Calculated properties

[GGA-PBEsol] Ti3AsN [No. 194]: formation enthalpy = -1.0 eV/atom
[HSE] Ga2Al3O8 [No. 12], under biaxial strain of +2% in the (010) plane, other dimensions fixed: calculated energy band gap = 0.0 eV
[PET-OMat-S (machine-learned potential)] FeGaSi [No. 216]: minimum optical phonon frequency ω_min at the Γ point (imaginary modes negative) = 227.7 cm⁻¹
[MACE-MPA-0 (machine-learned potential)] NiFe [No. 65]: minimum optical phonon frequency ω_min at the Γ point (imaginary modes negative) = 144.7 cm⁻¹
[PBEsol+DMFT] AgCr2BiCl8 [No. 97] (remark: not the ground state): maximum long-time d-shell magnetic moment in the paramagnetic phase = 3.981 μB, maximum instantaneous local moment of a d shell = 4.037 μB
[r2SCANh] NaAsSe2 [No. 166]: calculated smallest valence-to-conduction band gap at the same k-point = 1.997 eV [observed: NaAsSe2 (Pc): optical gap 1.87 eV (roughly, from a Tauc plot that assumes a direct gap, at room temperature, by diffuse reflectance, on a powder)]
[HSE] Ba2SrCaS4 [No. 10]: calculated energy band gap = 3.1 eV
[PET-OMat-S (machine-learned potential)] Mg2Zn2SeTe3 [P-4m2], +0.75% shear strain between [100] and [001]: strain energy E_s = 0.118 meV/atom, shearing stress = 0.164 GPa
[r2SCANh+SOC] BaSc2Te4 [No. 66]: calculated smallest valence-to-conduction band gap at the same k-point = 2.342 eV
[LDA] GeSb2Se2Te2 [No. 166], (10-10)-plane biaxial strain: -1%: average volume per atom = 26 Å³ per atom
[GGA-PBEsol] BaBeSbH [No. 156]: orientationally averaged effective hole mass (harmonic average) = 0.719 m0, isotropic shear modulus μ (Hill approximation) = 39.33 GPa, VRH-averaged elastic modulus E = 93.67 GPa, elastic stiffness coefficient c11 = 115.7 GPa, elastic stiffness coefficient c12 = 20.25 GPa
[PET-OMAD-S (machine-learned potential)] Si3C [No. 157]: isotropic shear modulus μ (Hill approximation) = 82.68 GPa, VRH-averaged elastic modulus E = 205.5 GPa, maximum zone-centre vibrational frequency of the computational cell = 796.9 cm⁻¹, ΔH_mix from the P63/mmc end members Si and C = 54.44 meV/atom, VRH Poisson's ratio = 0.243, theoretical Vickers hardness (H_v, empirical model) = 12.48 GPa
[r2SCAN0] TiF4 [No. 43]: calculated energy band gap = 7.8 eV
[r²SCAN] YAlO3 [Pmc21] (remark: without LO-TO splitting): maximum zone-center phonon frequency (no LO-TO splitting) = 805 cm⁻¹
[HSE] Y3Co2Ga [No. 123]: Debye temperature Θ_D from the average sound velocity = 353.4 K
[GGA-PBEsol] Hf3Nb5Ru4 [No. 139], uniaxial strain ε = +2% along [001]: minimum optical phonon frequency ω_min at the Γ point (imaginary modes negative) = 78.69 cm⁻¹
[r²SCAN] HfAgNiAl [P63mc], on the lattice of HfPdNiAl: e-ph resistivity at 300 K (I ∥ ab) = 28.64 μΩ-cm, phonon contribution to the c-axis resistivity at 300 K = 78.09 μΩ-cm, EPC constant λ = 0.415, electron mean free path (EMFP) at 300 K = 5.081 nm
[MACE-MPA-0 (machine-learned potential)] VRuCo2 [No. 123]: formation enthalpy = -0.1 eV/atom
[optB88-vdW] ZrHfSn [No. 129]: electronic DOS in a window of about ±0.2 eV centered on the Fermi energy = 0.750 states/eV per atom
[LDA] NaScPb2O6 [No. 146] (remark: doubtful): orientationally averaged effective hole mass (harmonic average) = 3.128 m0
[MACE-MPA-0 (machine-learned potential)] CuSc2InN [No. 123]: isotropic shear modulus μ (Hill approximation) = 58.30 GPa, VRH-averaged elastic modulus E = 141.9 GPa, elastic stiffness coefficient c11 = 163.0 GPa, elastic stiffness coefficient c12 = 48.62 GPa, elastic stiffness coefficient c13 = 59.70 GPa, elastic stiffness coefficient c33 = 103.2 GPa
[GGA-PBEsol] SrLa2ZrO6 [R3]: calculated smallest valence-to-conduction band gap at the same k-point = 4.373 eV
[HSE] MgHgZn2S4 [No. 160], (0001)-plane biaxial strain: +2.4%: average volume per atom = 23 Å³ per atom
[MS-PBEl] InGa4As2Sb3 [R3m], +1.5% uniaxial strain along [0001]: calculated energy band gap = 0.0 eV
[HISS+SOC] SrW2O6 [No. 12], (001)-plane biaxial strain: -0.5%: calculated energy band gap = 3.1 eV
[r²SCAN] Ta2WSiC4 [P3m1], +1.6% biaxial strain in the (0001) plane: electronic DOS in a window of about ±0.2 eV centered on the Fermi energy = 0.491 states/eV per atom, strain energy E_s = 6.842 meV/atom, average in-plane normal stress (+ tensile, − compressive) = 4.942 GPa
[LDA] Ge3Si2C [No. 156], (11-20)-plane biaxial strain: +1.6%: electronic DOS in a window of about ±0.2 eV centered on the Fermi energy = 0.101 states/eV per atom, strain energy E_s = 5.919 meV/atom, average in-plane normal stress (+ tensile, − compressive) = 3.241 GPa
[GGA-PBEsol] Ca2MgRh2 [No. 71]: unit-cell edge length a = 4.204 Å, lattice constant b = 5.760 Å, lattice parameter c = 8.592 Å, mass per unit volume = 4.952 g cm⁻³, ⟨d_NN⟩ = 2.771 Å
[GGA-PBEsol] Li2TaNbO4 [No. 164], superlattice period 2 + 2: orientationally averaged effective hole mass (harmonic average) = 0.775 m0, isotropic shear modulus μ (Hill approximation) = 112.5 GPa, VRH-averaged elastic modulus E = 276.4 GPa, VRH Poisson's ratio = 0.228, longitudinal acoustic velocity (polycrystalline average) = 6.417 km s⁻¹, polycrystalline transverse sound velocity = 3.809 km s⁻¹
[r2SCAN-L] TiMnRu2 [P4/mmm] (remark: doubtful: it includes the strain energy of another functional's geometry): formation enthalpy = -0.4 eV/atom
[r2SCAN-L] Y4RuZn3 [No. 123], in the unit cell of Y4RuCu3: electronic DOS in a window of about ±0.2 eV centered on the Fermi energy = 0.812 states/eV per atom
[r²SCAN] Sc2ZrPdCu2Al3 [No. 38]: unit-cell edge length a = 3.852 Å, lattice constant b = 11.75 Å, lattice parameter c = 6.753 Å, mass per unit volume = 5.385 g cm⁻³, ⟨d_NN⟩ = 2.641 Å